AgCuMgSnTe₄ (space group #82), under uniaxial strain of +2% in the [001] direction | GW (G0W0@HSE06) | calculated bandgap energy: 0.85 eV
fluorite CdF2 (space group Fm-3m) | PBEsol+D3 | calculated lowest direct band-gap energy E_dir: 3.474 eV; vs expt.: smallest direct gap 8.7 eV
SrAgSi (space group #194) | optPBE-vdW | electronic DOS in a window of about ±0.2 eV centered on the Fermi energy: 0.936 states/eV per atom
VRu2Zn (space group P4/mmm) | PET-OMAD-S (machine-learned potential) | formation energy per atom: -0.23 eV atom⁻¹
Ti₃TaIn₂ (space group #123), under an applied pressure of 5 GPa | DFT (r2SCAN) | electronic DOS in a window of about ±0.2 eV centered on the Fermi energy: 0.606 states/eV per atom
Ca5VO6 (space group C2/m), -2% uniaxial strain along [010] | DFT (r2SCAN) (remark: not the ground state) | largest on-site spin moment: 2.399 μB | energy difference ΔE with respect to the unstrained lattice: 3.363 meV per atom | longitudinal stress in uniaxial tension (+) or compression (−): -4.163 GPa
Zn₂Ge₃O₈ (space group #12) | DFT (LDA) (remark: doubtful: it includes the strain energy of another functional's geometry) | formation energy per atom: -1.92 eV atom⁻¹
HfPt₄Se₉Te (space group #156) | r2SCAN+rVV10+SOC | electronic DOS in a window of about ±0.4 eV centered on the Fermi energy: 0.217 states/eV per atom
AuInSn (space group #31) | DFT (LDA) | electronic DOS in a window of about ±0.4 eV centered on the Fermi energy: 0.394 states/eV per atom
Y₃ScO₆ (space group #148) | DFT (LDA) | formation energy per atom: -4.00 eV atom⁻¹
hexagonal diamond silicon, under uniaxial strain of +0.5% in the [0001] direction | DFT (LDA) | lowest ω_opt(Γ) (< 0 if imaginary): 97.41 cm^-1
In3Al2AsSb4 (space group R3m) | DFT (PBEsol) | elastic stiffness c44: 21.25 GPa | Poisson's ratio (Voigt–Reuss–Hill average): 0.291 | theoretical Vickers hardness (Hv, empirical model): 3.585 GPa | isotropic aggregate VP: 3.959 km s⁻¹ | aggregate shear-wave velocity VS: 2.151 km s⁻¹ | Debye temperature from elastic constants: 227.2 K
Rb₅NaO₂Te (space group #123) | DFT (r2SCAN) | conduction-band effective mass: 0.43 m₀
Zr4SnC2Sb (space group P-6m2) | MACE-MPA-0 (machine-learned potential) | Hill shear modulus: 81.22 GPa | polycrystalline Young's modulus (Hill): 207.5 GPa | elastic stiffness c11: 252.8 GPa | elastic stiffness c12: 104.7 GPa | elastic stiffness c13: 106.0 GPa | elastic stiffness c33: 261.7 GPa
ordered Zn₁.₅Cd₀.₅GaPN₄ (space group #1) | hybrid DFT (HSE06) | calculated bandgap energy: 3.11 eV
RaSnCl6 (space group R-3) | DFT (r2SCAN) | calculated bandgap energy: 3.17 eV
LiNa₂CuO₂ (space group #139) | SevenNet-l3i5 (machine-learned potential) | elastic stiffness c44: 13.08 GPa | Poisson's ratio (Voigt–Reuss–Hill average): 0.270 | isotropic aggregate VP: 5.193 km s⁻¹ | aggregate shear-wave velocity VS: 2.916 km s⁻¹ | Debye temperature from elastic constants: 398.0 K
niobium diphosphide (NbP₂) (space group #12) | DFT (PBEsol) (remark: without LO-TO splitting) | highest phonon wavenumber at q = 0 (without LO–TO splitting): 436 cm^-1
MgCuAl₄ (space group #12), same cell size and shape as MgAgAl₄ | EAM (force field) (remark: without LO-TO splitting) | highest phonon wavenumber at q = 0 (without LO–TO splitting): 320 cm^-1
1T-niobium diselenide, sheared by +1.8% between the [112̄0] and [0001] axes | rVV10 | lowest ω_opt(Γ) (< 0 if imaginary): 139.9 cm^-1
barium iron tantalate (Ba₂FeTaO₆) (space group #225) | DFT (PBEsol) (remark: not the ground state) | formation energy per atom: -2.66 eV atom⁻¹
gadolinium tantalate (GdTaO₄) (space group #13), sheared by +3% between the [010] and [100] axes | DFT (PBEsol) | average distance from each atom to its closest neighbor: 1.981 angstrom | distance from gadolinium to the closest atom in its first coordination shell: 2.305 angstrom | longest Gd–neighbour distance in the first coordination sphere: 2.536 angstrom
ordered Mg₀.₇₅Hg₀.₂₅Te (space group #215) | hybrid DFT (HSE06) | cell volume per atom: 34.1 A^3/atom
Zr₃HfCN₃ (space group #99) | AM05 | electronic DOS in a window of about ±0.2 eV centered on the Fermi energy: 0.315 states/eV per atom
K₂CdThTe₄ (space group #10) | PET-MAD-S 1.6 (machine-learned potential) (remark: without LO-TO splitting) | highest phonon wavenumber at q = 0 (without LO–TO splitting): 154 cm^-1
Ba₂CN₂BrI (space group #8) | SCAN | conduction-band effective mass: 0.46 m₀
fluorite-type PtIn₂, +2.4% biaxial strain parallel to (111), zero out-of-plane strain | hybrid DFT (HSE06) | lowest ω_opt(Γ) (< 0 if imaginary): 115.9 cm^-1
HfPbSe3Te (space group P3m1), +0.8% biaxial strain in the (0001) plane | r2SCAN+D3(BJ) | lattice strain Δd/d0 of the (0001) planes: -0.631 %
MoRh2Al3 (space group P4/mmm) | DFT (PBEsol) (remark: without LO-TO splitting) | highest phonon wavenumber at q = 0 (without LO–TO splitting): 401 cm^-1
InGaBSb3 (space group Imm2) | DFT (PBEsol) | aggregate shear-wave velocity VS: 2.208 km s⁻¹ | Debye temperature from elastic constants: 246.0 K
PNO₂F₆ (space group #12) | rVV10 | lowest ω_opt(Γ) (< 0 if imaginary): 37.57 cm^-1
ordered PbSnSeS₀.₅Te₀.₅ (space group #8), +3% biaxial strain parallel to (001), zero out-of-plane strain | DFT (r2SCAN) (remark: doubtful: the cells may differ in a second way, such as a distortion that only some of them made, so their differences needn't come from the stated change; without LO-TO splitting) | highest phonon wavenumber at q = 0 (without LO–TO splitting): 171 cm^-1